Fe$_{6}$Mn$_{5}$Ni intermetallic (space group #71), same cell size and shape as Fe$_{6}$Pt$_{5}$Ni
functional: GGA-PBEsol
calculated band gap: 0.00 eV

Ti$_{2}$C (titanium carbide) (space group #164)
functional: HSE
calculated band gap: 0.00 eV

RhPt$_{5}$Ru$_{4}$ intermetallic (space group #123)
functional: HSE
calculated band gap: 0.00 eV

In$_{2}$S$_{2}$Se (space group #166)
functional: HSE06+D3
calculated band gap: 1.19 eV

CsKSe (cesium potassium selenide) (space group #129), same cell size and shape as CsTlSe
functional: M08-HX
calculated band gap: 4.46 eV

wolframite-type MoMnO$_{4}$ (space group #13), -0.75% (001) biaxial strain
functional: LC-ωPBE
calculated band gap: 6.50 eV

CH$_{4}$N$_{2}$Se (space group #26), pressurized to 2 GPa
functional: HSE06+D3
calculated band gap: 3.85 eV

Sr$_{2}$Nb$_{2}$O$_{7}$ (strontium niobium oxide) (space group #36), uniaxially strained by -0.8% along [001]
functional: HSE
calculated band gap: 4.13 eV
experiment: unstrained Sr2Nb2O7 (layered perovskite, Cmc21): band gap = 3.9 eV

Nb2Cu3 (space group I4/mmm)
functional: GGA-PBEsol
calculated band gap: 0.00 eV

SbGaS$_{3}$ (space group #160)
functional: HSE06+D3
calculated band gap: 1.07 eV

Pd3ZnO6 (space group Cmmm)
functional: CAM-B3LYP
remark: doubtful
calculated band gap: 3.97 eV

α-SnSe (space group #62), uniaxially strained by -1.5% along [001]
functional: HSE
calculated band gap: 1.14 eV
experiment: unstrained SnSe (Pnma): band gap = 0.9 eV (indirect)

Ba2SnBi2 (space group Ibam)
functional: GGA-PBEsol
calculated band gap: 0.00 eV

UAsTe (space group P4/nmm), +4.5% biaxial strain in the (001) plane, other dimensions held
functional: HISS
calculated band gap: 0.00 eV
experiment: unstrained UAsTe (UGeTe type, I4/mmm): band gap = 0 eV (metallic, no gap)

Hf2ZrCo (space group Cmc21), -0.8% uniaxial strain along [100]
functional: HISS
calculated band gap: 0.00 eV

BaPbTi2O6 (space group Amm2)
functional: HSE
calculated band gap: 3.49 eV

Cu$_{9}$AuSn$_{2}$ intermetallic (space group #123)
functional: HISS
calculated band gap: 0.00 eV

ZrTi3Pt4In2Sb2 (space group C2)
functional: HSE
calculated band gap: 1.25 eV

Se (space group R-3m), at 8 GPa
functional: HSEsol
calculated band gap: 0.00 eV
experiment: Se (hexagonal, P3121) at ambient pressure: band gap = 1.74 eV (300 K)

V$_{3}$CrAl$_{2}$C$_{2}$ (vanadium chromium aluminum carbide) (space group #156)
functional: PBEsol+DMFT
calculated band gap: 0.00 eV

LuGaAl$_{2}$O$_{6}$ (lutetium gallium aluminum oxide) (space group #123)
functional: r²SCAN
calculated band gap: 0.00 eV

MoAl$_{5}$ intermetallic (space group #150)
functional: HSE
calculated band gap: 0.00 eV

TiS (space group P-6m2), +0.8% biaxial strain in the (11-20) plane
functional: GFN1-xTB (tight binding)
calculated band gap: 0.00 eV

V$_{2}$Ta$_{2}$Mo$_{3}$ intermetallic (space group #12)
functional: PBEsol+SOC
calculated band gap: 0.00 eV

TeAsI (space group #156)
functional: r2SCAN+D3(BJ)
calculated band gap: 1.18 eV

Ba$_{2}$ZnHgO$_{4}$ (barium zinc mercury oxide) (space group #10)
functional: M06
calculated band gap: 4.49 eV

MgGa$_{2}$Te$_{4}$ (magnesium gallium telluride) (space group #97), pressurized to 4 GPa
functional: HSE
remark: doubtful
calculated band gap: 0.20 eV

C$_{14}$H$_{24}$N$_{2}$NiO$_{15}$P$_{4}$ (space group #15)
functional: HSE
calculated band gap: 4.09 eV

C$_{22}$F$_{14}$ (space group #12), pressurized to 4 GPa
functional: r2SCAN+rVV10
calculated band gap: 2.20 eV
experiment: C22F14 (P21/c): band gap = 2.5 eV (film, 10 nm)

SiSe2 (space group P21/c), -3% uniaxial strain along [010]
functional: HSE
calculated band gap: 3.19 eV
experiment: unstrained SiSe2 (phase not stated): band gap = 2.4 eV

Al (space group #166)
functional: HSEsol
calculated band gap: 0.00 eV
experiment: Al (phase not stated): band gap = 0 eV (a metal, no gap)

C$_{7}$H$_{5}$Br$_{2}$NO$_{2}$ (space group #2), pressurized to 1.5 GPa
functional: HSE06+D3
calculated band gap: 3.71 eV